compound; space group; case; functional; remark; result; observed
Cu2Al2SSe3; C2; -; PET-OMAD-S+D3(BJ) (machine-learned potential); -; "modulus of rigidity (Hill average) 27.16 GPa; VRH Young's modulus 73.26 GPa; Poisson's ratio (Voigt–Reuss–Hill average) 0.349; longitudinal wave velocity of the polycrystalline aggregate 4.976 km/s; polycrystalline shear wave velocity 2.398 km/s; ΘD (elastic) 296.8 K"; -
HfRuC; P-62m; -; WC; -; D(E) averaged from about 0.2 eV below to about 0.2 eV above EF 0.513 states/eV per atom; -
In2S3; Imm2; -; PBEsol on HSE06 bands + SOC; -; "300 K electron mobility averaged over x, y and z 165.7 cm²/Vs; electron mobility μe in the loading direction at T = 300 K 142.8 cm²/Vs; mean transverse electron mobility (⊥ to the loading axis, 300 K) 177.1 cm²/Vs"; In2S3 (I41/amd): electron mobility 17.6 cm²/(V s)
Pd3Cu2Ge; Cmmm; -; DFT-HSE06; -; D(E) averaged from about 0.2 eV below to about 0.2 eV above EF 0.206 states/eV per atom; -
B2NP; P3m1; at 4 GPa; SCAN; -; cell volume per atom 9 Å3/atom; -
Al3BN2P2; Cm; -; DFT-r2SCAN; -; cell volume per atom 13 Å3/atom; -
RbCd4P2As; P4/mmm; lattice fixed to that of RbMg4P2As; AM05; -; calculated band gap Eg 0.3 eV; -
CrReNi8; P4/m; -; MACE-MPA-0 (machine-learned potential); -; "elastic stiffness coefficient c44 146.8 GPa; Poisson's ratio (Voigt–Reuss–Hill average) 0.287; longitudinal wave velocity of the polycrystalline aggregate 5.988 km/s; polycrystalline shear wave velocity 3.271 km/s; ΘD (elastic) 482.4 K"; -
B4PAsSb2; R3m; -; DFT (LDA); -; calculated minimum direct band gap 1.327 eV; -
Mg3In2O6; R3m; -; evGW0@r2SCAN; -; calculated minimum direct band gap 3.405 eV; -
TiTaNi2Al4; Pmm2; -; DFT-r2SCAN; -; formation energy from the elements -0.3 eV atom⁻¹; -
SrCa5As3At3; Cm; at 6 GPa; DFT-HSE06; -; calculated band gap Eg 1.9 eV; -
Ta3HfC4; Pmmm; -; DFT-HSE06; -; cell volume per atom 11 Å3/atom; -
TlHF2; R-3m; -; DFT (LDA); -; calculated minimum direct band gap 4.295 eV; -
β-Ga2Se3; -; (010) biaxial strain, ε = +4.5%; DD-RSH-CAM; -; calculated minimum direct band gap 2.175 eV; unstrained Ga2Se3 (β, Cc): band gap 1.98 eV (300 K, electrical)
CsBeAs; C2/m; -; PET-MAD-S 1.6 (machine-learned potential); -; cell volume per atom 29 Å3/atom; -
Rb2Na4Ag2SO3; Pm; -; DFT (LDA); -; cell volume per atom 20 Å3/atom; -
AgYTe2; R3m; -; DFT-PBEsol; -; cell volume per atom 34 Å3/atom; -
ZrRhPdPt; Pmmm; -; DFT-PBEsol; -; calculated band gap Eg 0.0 eV; -
Hf2ZrAlC4; Pmmm; -; DFT-HSE06; -; formation energy from the elements -0.5 eV atom⁻¹; -
ordered Ga0.25Al0.75As; P-3m1; -; optB88-vdW; doubtful: it includes the strain energy of another functional's geometry; formation energy from the elements -0.2 eV atom⁻¹; -
Ca6SnO8; Fm-3m; -; DFT-r2SCAN; -; effective mass of electrons 0.42 mₑ; -
scheelite-type ScVO4; I41/a; -; DFT-PBEsol; -; calculated band gap Eg 2.4 eV; ScVO4 (I41/amd): optical gap 3.49 eV (77 K, lowest band of the luminescence excitation spectrum)
ordered W0.25Mo0.75N; P-3m1; -; DFT-HSE06; -; bulk modulus B0 406 GPa; -